Calculated properties

PET-OMat-S (machine-learned potential) gives BeZn4S5 (No. 160) an elastic stiffness c44 of 33.03 GPa, a Hill-averaged Poisson ratio of 0.285, a polycrystalline longitudinal elastic wave velocity v_l of 5.716 km s⁻¹, a polycrystalline transverse sound velocity of 3.135 km s⁻¹ and a Debye temperature derived from elastic moduli of 389.6 K.
r²SCAN predicts that PtNi (No. 59) (remark: doubtful) has a mean carrier speed at the Fermi energy of 3.211 10⁵ m/s.
r²SCAN gives Sr3As2 (Fdd2) a heat of formation of -1.25 eV per atom. Experiment gives Sr3As2 (phase not stated) a formation enthalpy of -147.3 kcal/mol (298 K).
PBEsol+DMFT predicts that Co5Hg (No. 65) has a highest long-lived on-site d-electron moment in the paramagnetic (PM) phase of 1.224 μB, a largest instantaneous d-shell magnetic moment of 1.690 μB and a quasiparticle mass enhancement of 2.903.
GGA-PBEsol gives Ti5Pt3Ni2Ge5 (No. 5) (5 GPa) a V/N of 15.8 Å^3/atom.
MACE-MPA-0 (machine-learned potential) gives BaMgSi (P63/mmc) a lowest optical phonon frequency at Γ (imaginary shown as negative) of 65.29 1/cm.
GGA-PBEsol predicts that Hf2VWC4 (No. 12) has a density of states N(E) averaged over approximately E_F ± 0.2 eV of 0.359 states/eV per atom.
revTPSS gives YAl2GaN4 (No. 65) (at the lattice parameters of ScAl2GaN4) (remark: doubtful) an orientationally averaged effective hole mass (harmonic average) of 0.585 m_e.
r²SCAN+D3(BJ) gives Nb3TeI7 (P3m1) (+0.8% uniaxial strain along [11-20]) a ⟨ε_⊥⟩ of -0.172 %.
r²SCAN predicts that KVN2 (No. 227) has a V/N of 17.3 Å^3/atom.
TM predicts that Hf2Zr2NbN5 (R-3m) (remark: doubtful) has a density of states N(E) averaged over approximately E_F ± 0.2 eV of 0.376 states/eV per atom.
MN12-SX predicts that KNa2YCl6 (No. 146) has a computed minimum direct energy gap of 6.222 eV.
r²SCAN predicts that Cs2NaNbOCl5 (No. 107) has a crystallographic density D_x of 3.550 g/cc, an average distance from each atom to its closest neighbor of 2.575 Å, a lattice constant a of 7.472 Å, a cell parameter along the c axis of 9.633 Å and an average distance from the Cl site to its first coordination shell of 2.579 Å.
r²SCAN predicts that ZnMoF6 (No. 148) has a lattice constant a of 5.057 Å, a cell parameter along the c axis of 14.14 Å, a crystallographic density D_x of 4.379 g/cc and an average distance from each atom to its closest neighbor of 1.973 Å.
GGA-PBEsol gives MgZnO2 (No. 122) (biaxial ε_∥ = +1.5%, (001) plane) (remark: without LO-TO splitting) a highest phonon wavenumber at q = 0 (without LO–TO splitting) of 536 1/cm.
GGA-PBEsol predicts that hexagonal LiO (P63/mmc) (started as P63/mmc) has a V/N of 8.0 Å^3/atom. As measured, it has a volume of 8.37 Å³/atom (diffraction).